formula	space group	method	result	experimental value
Ca3SrBaO5	Cm, no. 8	r²SCAN	density ρ 4.431 g/cm^3; mean nearest-neighbour distance 2.399 angstrom; a-axis lattice constant 11.86 angstrom; cell length b 3.525 angstrom; cell parameter along the c axis 8.751 angstrom; ∠(a, c) of the conventional cell 119.4 deg	-
YScAu2Ga2	P-3m1	r²SCAN	density ρ 9.446 g/cm^3; mean nearest-neighbour distance 2.733 angstrom; a-axis lattice constant 4.433 angstrom; cell parameter along the c axis 6.893 angstrom; avg. NN distance at the Au site (3 neighbors) 2.559 angstrom	-
CoFeMn2As8	C2/m, no. 12	GGA-PBEsol	density ρ 7.598 g/cm^3; mean nearest-neighbour distance 2.352 angstrom; a-axis lattice constant 10.56 angstrom; cell length b 5.718 angstrom; cell parameter along the c axis 7.954 angstrom; ∠(a, c) of the conventional cell 131.4 deg	-
V4AlSnC2	P-6m2	r²SCAN	density ρ 6.164 g/cm^3; mean nearest-neighbour distance 2.218 angstrom; a-axis lattice constant 2.987 angstrom; cell parameter along the c axis 13.02 angstrom; avg. NN distance at the Al site (12 neighbors) 2.861 angstrom	-
CuYSe2	C2/m, no. 12	r²SCAN	density ρ 5.555 g/cm^3; mean nearest-neighbour distance 2.554 angstrom; a-axis lattice constant 14.56 angstrom; cell length b 4.071 angstrom; cell parameter along the c axis 7.089 angstrom; ∠(a, c) of the conventional cell 118.0 deg	CuYSe2 (trigonal, P-3): density = 5.57 g/cm³ (X-ray)
Cd2MgSe3	Imm2	r²SCAN	density ρ 4.814 g/cm^3; mean nearest-neighbour distance 2.601 angstrom; a-axis lattice constant 4.298 angstrom; cell length b 12.87 angstrom; cell parameter along the c axis 6.061 angstrom; avg. NN distance at the Mg site (4 neighbors) 2.575 angstrom	-
W3RuO8	Immm, no. 71	r²SCAN	density ρ 9.814 g/cm^3; mean nearest-neighbour distance 1.970 angstrom; a-axis lattice constant 5.589 angstrom; cell length b 6.855 angstrom; cell parameter along the c axis 6.894 angstrom; average bond length from Ru to its 6 closest atoms 2.034 angstrom	-
WTa2V3C6	P4mm, no. 99	r²SCAN	density ρ 10.61 g/cm^3; mean nearest-neighbour distance 2.075 angstrom; a-axis lattice constant 3.050 angstrom; cell parameter along the c axis 12.97 angstrom; avg. NN distance at the W site (6 neighbors) 2.171 angstrom	-
CaMnRhAsP	Imm2	r²SCAN	density ρ 6.128 g/cm^3; mean nearest-neighbour distance 2.464 angstrom; average bond length from P to its 5 closest atoms 2.365 angstrom; average bond length from As to its 5 closest atoms 2.466 angstrom	-
YTlSnI6	P312	r²SCAN	density ρ 4.701 g/cm^3; mean nearest-neighbour distance 3.109 angstrom; a-axis lattice constant 7.982 angstrom; cell parameter along the c axis 7.512 angstrom; avg. NN distance at the Sn site (6 neighbors) 3.175 angstrom	-
Rh5Ni	P-6m2, no. 187	r²SCAN	density ρ 11.87 g/cm^3; mean nearest-neighbour distance 2.620 angstrom; a-axis lattice constant 2.684 angstrom; cell parameter along the c axis 12.86 angstrom; avg. NN distance at the Rh site (12 neighbors) 2.673 angstrom	-
MoPt2-type VPt2	Immm	GGA-PBEsol	density ρ 17.23 g/cm^3; mean nearest-neighbour distance 2.674 angstrom; a-axis lattice constant 2.707 angstrom; cell length b 3.784 angstrom; cell parameter along the c axis 8.304 angstrom; avg. NN distance at the Pt site (12 neighbors) 2.722 angstrom	a = 2.73, b = 3.8, c = 8.323 Å (diffraction, on the paper's own axes)
InBi2Te4Cl	C2/m, no. 12	GGA-PBEsol	density ρ 7.018 g/cm^3; mean nearest-neighbour distance 2.958 angstrom; a-axis lattice constant 14.04 angstrom; cell length b 4.280 angstrom; cell parameter along the c axis 10.08 angstrom; ∠(a, c) of the conventional cell 122.6 deg	-
ScZr5C3	Cm, no. 8	r²SCAN	density ρ 5.703 g/cm^3; mean nearest-neighbour distance 2.291 angstrom; a-axis lattice constant 5.777 angstrom; cell length b 10.01 angstrom; cell parameter along the c axis 5.740 angstrom; ∠(a, c) of the conventional cell 109.6 deg	-
SnAl3	Pm-3m, no. 221	r²SCAN	density ρ 4.396 g/cm^3; mean nearest-neighbour distance 2.987 angstrom; a-axis lattice constant 4.225 angstrom; avg. NN distance at the Sn site (12 neighbors) 2.987 angstrom	-
PtLaGe	Fdd2, no. 43	r²SCAN	density ρ 9.761 g/cm^3; mean nearest-neighbour distance 2.748 angstrom; average bond length from Pt to its 3 closest atoms 2.492 angstrom	-
Au2Cs6IBr3	C2, no. 5	HSE	density ρ 4.140 g/cm^3; mean nearest-neighbour distance 3.677 angstrom; a-axis lattice constant 9.146 angstrom; cell length b 15.86 angstrom; cell parameter along the c axis 9.139 angstrom; ∠(a, c) of the conventional cell 109.5 deg	-
SrSnH6	Fm-3m	HSE	density ρ 2.350 g/cm^3; mean nearest-neighbour distance 1.910 angstrom; a-axis lattice constant 8.435 angstrom; average distance from the H site to the atoms in its nearest-neighbour shell 1.843 angstrom	-
CaBa3Se4	Pm-3m, no. 221	r²SCAN	density ρ 4.622 g/cm^3; mean nearest-neighbour distance 3.255 angstrom; a-axis lattice constant 6.510 angstrom; average bond length from Ba to its 6 closest atoms 3.255 angstrom; average bond length from Ca to its 6 closest atoms 3.255 angstrom	-
Ni2HfSi2	I4/mmm, no. 139	r²SCAN	density ρ 8.762 g/cm^3; mean nearest-neighbour distance 2.371 angstrom; a-axis lattice constant 3.724 angstrom; cell parameter along the c axis 9.623 angstrom; avg. NN distance at the Hf site (16 neighbors) 2.958 angstrom	-
Ta2WVP4	P-6m2	r²SCAN	density ρ 10.08 g/cm^3; mean nearest-neighbour distance 2.456 angstrom; a-axis lattice constant 3.258 angstrom; cell parameter along the c axis 12.91 angstrom; avg. NN distance at the V site (6 neighbors) 2.406 angstrom	-
Pd3Mg2Sb	P-3m1, no. 164	r²SCAN	density ρ 8.178 g/cm^3; mean nearest-neighbour distance 2.746 angstrom; a-axis lattice constant 4.544 angstrom; cell parameter along the c axis 5.561 angstrom; avg. NN distance at the Sb site (8 neighbors) 2.786 angstrom	-
NbAl5	P6322	r²SCAN	density ρ 3.933 g/cm^3; mean nearest-neighbour distance 2.787 angstrom; a-axis lattice constant 4.976 angstrom; cell parameter along the c axis 8.968 angstrom; avg. NN distance at the Nb site (12 neighbors) 2.829 angstrom	-
molybdenum diphosphide	Fd-3m, no. 227	r²SCAN	density ρ 1.889 g/cm^3; mean nearest-neighbour distance 2.242 angstrom; a-axis lattice constant 10.36 angstrom; avg. NN distance at the P site (2 neighbors) 2.242 angstrom	-
NbVAs2P2	Cm, no. 8	r²SCAN	density ρ 6.136 g/cm^3; mean nearest-neighbour distance 2.480 angstrom; a-axis lattice constant 8.966 angstrom; cell length b 3.281 angstrom; cell parameter along the c axis 7.534 angstrom; ∠(a, c) of the conventional cell 119.7 deg	-
Sr2AsPS6	R3, no. 146	rVV10	density ρ 3.047 g/cm^3; mean nearest-neighbour distance 2.303 angstrom; a-axis lattice constant 6.766 angstrom; cell parameter along the c axis 19.52 angstrom; avg. NN distance at the Sr site (6 neighbors) 3.104 angstrom	-
L12 Ti3Au	-	r²SCAN	density ρ 8.490 g/cm^3; mean nearest-neighbour distance 2.866 angstrom; a-axis lattice constant 4.054 angstrom; avg. NN distance at the Ti site (12 neighbors) 2.866 angstrom	a = 4.147 Å (diffraction)
ZrOTe	P4/nmm, no. 129	r²SCAN	density ρ 6.276 g/cm^3; mean nearest-neighbour distance 2.483 angstrom; a-axis lattice constant 3.657 angstrom; cell parameter along the c axis 9.294 angstrom; avg. NN distance at the Te site (13 neighbors) 3.430 angstrom	-
ZrNaAsO5	C2/c, no. 15	r²SCAN	density ρ 4.112 g/cm^3; mean nearest-neighbour distance 1.837 angstrom; a-axis lattice constant 7.015 angstrom; cell length b 9.042 angstrom; cell parameter along the c axis 7.524 angstrom; ∠(a, c) of the conventional cell 114.4 deg	-
HgMg4O5	C2/m, no. 12	r²SCAN	density ρ 6.032 g/cm^3; mean nearest-neighbour distance 2.087 angstrom; a-axis lattice constant 10.23 angstrom; cell length b 3.056 angstrom; cell parameter along the c axis 7.665 angstrom; ∠(a, c) of the conventional cell 119.8 deg	-
BiInO2S	P4mm	r²SCAN	density ρ 7.002 g/cm^3; mean nearest-neighbour distance 2.247 angstrom; a-axis lattice constant 3.927 angstrom; cell parameter along the c axis 5.963 angstrom; avg. NN distance at the In site (5 neighbors) 2.207 angstrom	-
AuScY	I4mm, no. 107	r²SCAN	density ρ 7.545 g/cm^3; mean nearest-neighbour distance 2.947 angstrom; a-axis lattice constant 3.446 angstrom; cell parameter along the c axis 12.26 angstrom; avg. NN distance at the Au site (12 neighbors) 3.148 angstrom	-